{"compound": "AgAl5S8 (silver aluminum sulfide)", "space_group": "F-43m", "system": "neutral missing Al atom (v_Al) (6-fold site), cell size N_atoms = 28", "method": "DFT-PBEsol", "computed largest gap near E_F [eV]": 1.334, "computed ε(lowest unoccupied) − ε(highest occupied) [eV]": 0.000}
{"compound": "hcp Cd", "method": "PBE+D3", "volume [Å3/atom]": 22, "lab value": "volume 21.59 Å³/atom (diffraction)"}
{"compound": "orthorhombic NaO4Cl", "space_group": "Cmcm", "method": "PW91", "remark": "doubtful: it includes the strain energy of another functional's geometry", "heat of formation [eV atom⁻¹]": -0.5, "lab value": "formation enthalpy -383.3 kJ/mol (298.15 K, evaluated thermochemical table)"}
{"compound": "HfTaTe4", "space_group": "P-3m1", "system": "Bi substituting for Hf, 1 in 4", "method": "r2SCAN+D3(BJ)", "energy of substitution [eV]": 3.4}
{"compound": "Mo2S3Se", "space_group": "P-3m1", "system": "neutral Mo vacancy (next to 6 S), 36-atom cell, from the pure elements", "method": "PBE+rVV10L", "remark": "doubtful: it includes the strain energy of another functional's geometry", "E_form [eV]": 6.7}
{"compound": "calcite-type GaBO3", "system": "neutral H interstitial (H_i), cell size N_atoms = 40", "method": "DFT-PBEsol", "largest displacement of a host atom [Å]": 0.174}
{"compound": "Na2Te (sodium telluride)", "space_group": "I4/mmm", "method": "DFT-PBE", "mean clamped-ion dielectric constant": 4.325, "orientationally averaged refractive index in the long-wavelength limit": 2.080, "birefringence n_∥ − n_⊥ relative to the optic axis": -0.001}
{"compound": "FeCu intermetallic", "space_group": "P4/mmm", "system": "(110) slab, 5.2 Å thick film", "method": "DFT-PBE", "surface formation energy [J/m2]": 2.1}